WC run on rock-salt lead telluride (Fm3̄m) finished: volume = 34 Å³ per atom [experiment: volume = 33.36 Å³/atom (120 K, diffraction)]
DFT-LDA run on vanadium ruthenium silicide (VRuSi) (F4̄3m) finished: volume = 15 Å³ per atom
DFT (PBEsol) run on Rb2MnTe2 (Ibam) finished: volume = 38 Å³ per atom [experiment: volume = 39.08 Å³/atom (diffraction)]
DFT (PBEsol) run on CuGaS2 (P3m1), -1% biaxial strain in the (0001) plane finished: volume = 18 Å³ per atom [experiment: unstrained CuGaS2 (I-42d): volume = 18.72 Å³/atom (diffraction)]
CHGNet 0.3.0 (machine-learned potential) run on lithium titanium molybdenum oxide (Li₂TiMoO₆) (P4/mmm) finished: volume = 12 Å³ per atom
MACE-MPA-0 (machine-learned potential) run on Ni-Cu compound NiCu₇ (Cmmm), P = 16 GPa finished: volume = 11 Å³ per atom
PBE+D3(BJ) run on Bi2S3 (R-3m) finished: volume = 25 Å³ per atom [experiment: Bi2S3 (Pnma): volume = 25.36 Å³/atom (diffraction)]
DFT-LDA run on Li2TaNbO6 (R-3) finished: volume = 10 Å³ per atom
DFT (PBE) run on B4P2AsSb (R3m) finished: volume = 14 Å³ per atom
SevenNet-l3i5+D3(BJ) (machine-learned potential) run on 3R-tungsten disulfide finished: volume = 17 Å³ per atom [experiment: volume = 17.74 Å³/atom (diffraction)]
DFT-LDA run on yttrium cadmium selenide (Y₂CdSe₄) (Fd3̄m), P = 1 GPa finished: volume = 27 Å³ per atom
PW91 run on SnSi2O6 (C222) finished: volume = 16 Å³ per atom
DFT (PBEsol) run on Hf-Cu-Sn compound Hf₅CuSn₃ (P6₃/mcm), uniaxially strained by -1.2% along [0001] finished: volume = 20 Å³ per atom
WC run on L12 Ag₃Au (Pm3̄m) finished: volume = 17 Å³ per atom
DFT (PBEsol) run on TaSbO5 (I4mm) finished: volume = 18 Å³ per atom
DFT (PBE) run on cubic Sc2O3 (Ia-3) finished: volume = 12 Å³ per atom [experiment: volume = 11.80 Å³/atom (diffraction)]